Computed values

compound; space group; case; theory; remark; result; observed
Ta5Nb3; Im-3m; -; DFT (PBEsol); -; "polycrystalline P-wave velocity 4.443 km/s; transverse sound velocity vt of the polycrystalline aggregate 2.031 km/s; Debye temperature from elastic constants 262.0 K"; -
CaZn2S3; C2/m; -; DFT (PBEsol); -; "mass density 4.121 g/cm³; mean nearest-neighbour (NN) spacing 2.510 Å; a 6.439 Å; b-axis lattice constant 11.10 Å; unit-cell edge length c 6.379 Å; ∠(a, c) of the conventional cell 109.3 °"; -
Bi2YbO4I; P4/mmm; -; DFT (PBEsol); -; cell volume per atom 18 Å³/atom; volume = 17.92 Å³/atom (diffraction)
Al3SbAs2; P-3m1; ordered P3m1 structure with 17% unlike-atom pairs; TPSS; doubtful: it includes the strain energy of another functional's geometry; heat of formation -0.1 eV atom⁻¹; -
AlFeLa2O6; C2/m; -; DFT (PBEsol); doubtful; directional harmonic mean hole mass ⟨1/mh*⟩⁻¹ 1.684 m_e; -
CuRu2Hf; P4/mmm; under an applied pressure of 12 GPa; r2SCAN meta-GGA; -; volume change -4.773 %; -
Ag2MgGeSe4; I-42m; -; revM06; -; calculated minimum direct energy gap 2.724 eV; -
Ir10NbZr; C2/m; -; vdW-DF-cx; -; density of states N(E) averaged over approximately EF ± 0.4 eV 0.773 states/eV per atom; -
BTe3O3F15; P6_3/m; (0001) in-plane biaxial strain of -1.5%; HSE06+D3; -; conduction-band effective mass 1.08 m_e; -
Pb6Ir7Y4; Im-3m; -; PET-OMAD-S (machine-learned potential); -; "polycrystalline P-wave velocity 3.911 km/s; transverse sound velocity vt of the polycrystalline aggregate 2.119 km/s; Debye temperature from elastic constants 258.8 K"; -
Cr2VTiN4; Pmm2; under an applied pressure of 1.5 GPa; HSE06 hybrid DFT; doubtful; calculated bandgap energy 0.0 eV; -
SnFeSc3; Pm-3m; -; LAK; -; density of states N(E) averaged over approximately EF ± 0.2 eV 0.676 states/eV per atom; -
β-ZrNBr; -; -; r2SCAN+D3(BJ); -; bulk modulus 54 GPa; -
ZrTiPd2Si2; R3m; +2.4% biaxial strain in the (11-20) plane; AM05; doubtful; conduction-band effective mass 1.10 m_e; -
BiCaSbB2O7; R3; -; RS-DDH; -; calculated minimum direct energy gap 4.518 eV; -
Bi4SnS7; Cm; -4.5% [100] uniaxial strain; r2SCAN meta-GGA; -; calculated bandgap energy 0.5 eV; -
Cu3Au-type Pt3V; -; (001) in-plane biaxial strain of +2%; DFT (PBEsol); -; magnetic moment per atom 0.3 Bohr magnetons per atom; unstrained Pt3V (Cu3Au type, Pm-3m): saturation moment per atom = 0.0253 μB (atomically ordered)
C24H12Cl6; P-1; -; vdW-DF-C09; -; calculated bandgap energy 1.4 eV; -
Y3AgAs2Te2; P-4m2; -; HSE06 hybrid DFT; -; calculated bandgap energy 1.7 eV; -
RuMo8; I4/mmm; -; r2SCAN meta-GGA; -; heat of formation 0.1 eV atom⁻¹; -
tetragonal Ti3Bi4O12; -; under an applied pressure of 7.5 GPa; DFT (PBEsol); -; calculated bandgap energy 1.9 eV; Ti3Bi4O12 (phase not stated) at ambient pressure: band gap = 3.1 eV
C6H9N3S2; P21; at 1 GPa; HSE06+D3(BJ); -; calculated minimum direct energy gap 2.753 eV; -
ordered Zr0.5Ti0.5O2; I4_1md; -; PET-OMAD-S+D3(BJ) (machine-learned potential); -; cell volume per atom 11 Å³/atom; -
C36H30N4; P-1; under an applied pressure of 2 GPa; rVV10; without LO-TO splitting; highest optical phonon frequency at Γ 3181 cm-1; -
Co2Fe2Si; R-3m; -; r2SCAN meta-GGA; -; bulk modulus 203 GPa; -
ordered W0.75Mo0.25Se1.5Te0.5; Pmm2; -; r2SCAN+D3(BJ); -; calculated bandgap energy 0.9 eV; -
Zr6SiAs2; P-62m; -; r2SCAN+D3(BJ)+SOC; -; density of states N(E) averaged over approximately EF ± 0.2 eV 0.304 states/eV per atom; -
PtPd2CoTe6; R-3; under an applied pressure of 2 GPa; AM05; doubtful; density of states N(E) averaged over approximately EF ± 0.2 eV 0.468 states/eV per atom; -
Mn2WMgB4; Pmmm; -; HISS; -; bulk modulus 223 GPa; -
PbSbSe2I; C2/m; under an applied pressure of 6 GPa; PET-MAD-S 1.6+D3(BJ) (machine-learned potential); -; cell volume per atom 28 Å³/atom; -
CdSiO3; P2_1/c; -; AM05; doubtful; directional harmonic mean hole mass ⟨1/mh*⟩⁻¹ 3.698 m_e; -
CsCN5O2; Cc; lattice fixed to that of RbCN5O2; evGW0@PBEsol; -; calculated bandgap energy 6.7 eV; -